Calculated properties

| Formula | Symmetry | Case | Theory | Remark | Magnetic moment [μB per atom] | observed |
|---|---|---|---|---|---|---|
| Fe7Sn7F34 | C2/m | on the lattice of Fe7Pb7F34 | r²SCAN+rVV10 | - | 0.7 | - |
| MnO<sub>6</sub>SeSr | #149 | on the lattice of SrMnSO6 | TM | - | 0.3 | - |
| CoMn<sub>4</sub>Ta<sub>5</sub> | #123 | - | hybrid DFT (HSE06) | - | 0.2 | - |
| Au<sub>2</sub>CoGeS<sub>4</sub> | #31 | spins alternating (001) planes | DFT (r2SCAN) | - | 0.0 | - |
| Au<sub>3</sub>Ni<sub>4</sub> | #139 | spins ferromagnetic | DFT (PBEsol) | - | 0.3 | - |
| chromium(III) telluride (Cr<sub>2</sub>Te<sub>3</sub>) | #148 | on the lattice of Ti2Te3 | hybrid DFT (HSE06) | - | 1.2 | unstrained CrTe1.5 (alloy, P-31c): saturation moment per atom = 0.72 μB (5 K, magnetisation isotherm) |
| NbFe2Co8 | C2/m | - | DFT (PBEsol) | - | 1.3 | - |
| MnS2 | P63mc | spins 90° spiral | rev-vdW-DF2 | - | 0.0 | - |
| Sc2MnAuC | P4/mmm | - | SOGGA | not the ground state; doubtful | 0.3 | - |
| GdAgSe2 | I41md | at 3 GPa | DFT (r2SCAN) | - | 1.8 | - |
| Nb2RuIrO8 | Imm2 | - | AM05 | - | 0.1 | - |
| CuMn<sub>2</sub>NiSe<sub>4</sub> | #111 | - | LDA+SOC | - | 0.9 | - |